Within revPBE, orthorhombic MgPb (Pmma, no. 51) (+3% biaxial strain in the (001) plane) (remark: doubtful) is found to have a mean Fermi velocity of 10.13 10⁵ m/s and an energy relative to the unstrained cell of 6.307 meV/atom. hexagonal CrSi<sub>2</sub> (chromium disilicide) (P6<sub>4</sub>22, no. 181) (-2.25% biaxial strain in the (0001) plane, other dimensions held) was studied in PBE, where its energy relative to the unstrained cell equals 19.88 meV/atom and its mean in-plane stress, positive in tension equals -12.13 GPa. Experimentally, ZrV2 (Fd-3m) has a = 7.45 Å and a density of 6.4 g/cm³. C15 ZrV<sub>2</sub> (Fd-3m, no. 227) was studied in PBEsol, where its lattice constant a equals 7.254 Å, its density equals 6.721 g/cm³, its mean distance to the nearest neighbour equals 2.712 Å, its shortest distance from V to its first shell of neighbours equals 2.565 Å and its longest distance from V to its first shell of neighbours equals 2.565 Å. Within LDA, hexagonal Cu<sub>4</sub>AlSi (P-6m2, no. 187) (remark: doubtful: it includes the strain energy of another functional's geometry) is found to have a formation energy of -0.03 eV per atom. hexagonal MgZnSe<sub>2</sub> (P6<sub>3</sub>mc, no. 186) (P3m1 order with 50% unlike pairs) was studied in MACE-MPA-0+D3(BJ) (machine-learned potential), where its volume equals 24.5 Å³ per atom. Experimentally, GaN (P63mc) has a volume of 11.52 Å³/atom (diffraction). Within r2SCAN, GaN (gallium(III) nitride) is found to have a volume of 11.4 Å³ per atom. Within PBE+D3(BJ), PbSnO2 (P21/m) is found to have a density of 7.854 g/cm³ and a mean distance to the nearest neighbour of 2.206 Å. Experimentally, unstrained Sn4SSe3 (alloy, Pnma) has a band gap of 0.94 eV (300 K). Within PBE, tetragonal Sn<sub>4</sub>SSe<sub>3</sub> (P4/mmm, no. 123) (on the lattice of Pb4SSe3) is found to have a computed band gap of 0.00 eV.